Computed values

tetragonal TlRbSe<sub>2</sub> (space group I4/mcm, tetragonal) by r²SCAN+rVV10 → volume 30.5 Å³ per atom
orthorhombic Al<sub>2</sub>YEuO<sub>6</sub> (space group Pmc2<sub>1</sub>, orthorhombic) by r2SCAN meta-GGA → volume 10.3 Å³ per atom
monoclinic Mo<sub>3</sub>U<sub>2</sub>Ge<sub>4</sub> (space group P2<sub>1</sub>/c, monoclinic) by r2SCAN meta-GGA → volume 18.0 Å³ per atom
2M-WS2 (space group C2/m) by r²SCAN+rVV10 → volume 18.3 Å³ per atom [observed: WS2 (R3m): volume 17.74 Å³/atom (diffraction)]
Ba2PaMoO6 (space group Fm-3m) by r²SCAN+U → volume 15.7 Å³ per atom
half-Heusler YNiBi (space group F-43m) by r²SCAN+rVV10 → volume 22.1 Å³ per atom
tetragonal BiAcRa<sub>2</sub>O<sub>6</sub> (space group I4/m, tetragonal) by r2SCAN meta-GGA → volume 18.2 Å³ per atom
Cs2NaAu3Bi2 (space group R3m) by r²SCAN+rVV10 → volume 33.1 Å³ per atom
trigonal Ti<sub>3</sub>FeS<sub>6</sub> (space group P-31c, trigonal) by r2SCAN meta-GGA → volume 17.6 Å³ per atom
MnPdF4 (space group P21/c) by r²SCAN+U → volume 12.3 Å³ per atom
trigonal SnTiAl<sub>2</sub>O<sub>6</sub> (space group P-3, trigonal) by r²SCAN+rVV10 → volume 11.7 Å³ per atom
trigonal Re<sub>3</sub>MoTaHf (space group P-3m1, trigonal) by r2SCAN meta-GGA → volume 16.9 Å³ per atom
NbBr3Cl (space group Cc), no spin by r²SCAN+D4 → volume 28.0 Å³ per atom
RbKMnF6 (space group F-43m) by r²SCAN+U → volume 18.5 Å³ per atom
orthorhombic PdK<sub>2</sub>P<sub>2</sub> (space group Cmcm, orthorhombic) by r²SCAN+rVV10 → volume 26.5 Å³ per atom [observed: volume 26.05 Å³/atom (diffraction)]
tetragonal Ni<sub>5</sub>Mg<sub>2</sub>LiB (space group I4mm, tetragonal) by r2SCAN meta-GGA → volume 11.5 Å³ per atom
Hg2As3I (space group C2/c) by r²SCAN+rVV10 → volume 26.7 Å³ per atom
monoclinic CdPbNa<sub>2</sub>O<sub>4</sub> (space group C2/m, monoclinic) by r2SCAN meta-GGA → volume 13.1 Å³ per atom
triclinic Zr<sub>3</sub>Y<sub>4</sub>O<sub>12</sub> (space group P-1, triclinic) by DFT (PBEsol) → volume 13.0 Å³ per atom
orthorhombic Ga<sub>5</sub>Ag<sub>8</sub>Mg<sub>3</sub> (space group Cmmm, orthorhombic) by r2SCAN meta-GGA → volume 17.1 Å³ per atom
trigonal Ti<sub>3</sub>Zr<sub>3</sub>B<sub>2</sub>S<sub>4</sub> (space group P3m1, trigonal) by r2SCAN meta-GGA → volume 15.4 Å³ per atom
KFe2Mo2O10H3 (space group C2/m) by r²SCAN+U → volume 12.4 Å³ per atom
cubic Cu<sub>3</sub>La<sub>3</sub>Sb<sub>4</sub> (space group I-43d, cubic) by r²SCAN+rVV10 → volume 23.8 Å³ per atom
hexagonal AlPtHf (space group P6<sub>3</sub>/mmc, hexagonal) by r2SCAN meta-GGA → volume 17.1 Å³ per atom